{"formula": "zinc-blende GaP", "sg": "F-43m", "measured": "zone-centre TO phonon = 367 cm⁻¹ (zincblende, Raman)", "xc": "PBEsol", "transverse optical phonon frequency at the Γ point [1/cm]": 357}
{"formula": "rock-salt europium monotelluride", "sg": "Fm-3m, No. 225", "measured": "formation enthalpy = -389.9 kJ/mol", "xc": "r2SCAN0", "formation energy [eV/atom]": -2.12}
{"formula": "NaCl-type argentous fluoride", "measured": "volume = 14.89 Å³/atom (diffraction)", "xc": "LAK", "V/N [Å³ per atom]": 15.6}
{"formula": "Rb2CuVS4", "sg": "Fddd", "measured": "a = 5.448, b = 13.31, c = 23.431 Å (X-ray diffraction, on the paper's own axes)", "xc": "LAK", "unit-cell parameter a [Å]": 5.487, "b lattice parameter [Å]": 13.458, "cell parameter along the c axis [Å]": 23.461}
{"formula": "corundum-type Mg4Ta2O9", "sg": "P-3c1, No. 165", "case": "structure from r2SCAN relaxation", "xc": "HLE17", "calculated minimum direct band gap [eV]": 4.52}
{"formula": "cobaltosic oxide", "sg": "Fd-3m, No. 227", "measured": "shear modulus = 83.7 GPa (polycrystal, 295 K, resonant ultrasound spectroscopy), Young's modulus = 219 GPa (polycrystal, 295 K, resonant ultrasound spectroscopy), Poisson's ratio = 0.308 (polycrystal, 295 K, resonant ultrasound spectroscopy)", "xc": "PBE+D3", "remark": "D3 may have made this false", "aggregate shear modulus [GPa]": 81.9, "isotropic modulus of elasticity E [GPa]": 218, "Poisson's ratio of a randomly oriented polycrystal": 0.331, "elastic modulus C11 [GPa]": 309, "elastic modulus C12 [GPa]": 168, "elastic modulus C13 [GPa]": 168}
{"formula": "YAu2", "sg": "I4/mmm", "xc": "vdW-DF3-opt2", "V/N [Å³ per atom]": 20.7}
{"formula": "orthorhombic diantimony trisulfide", "measured": "smallest direct gap = 1.72 eV (single crystal, direct, optical absorption)", "xc": "PBE0", "calculated minimum direct band gap [eV]": 2.71}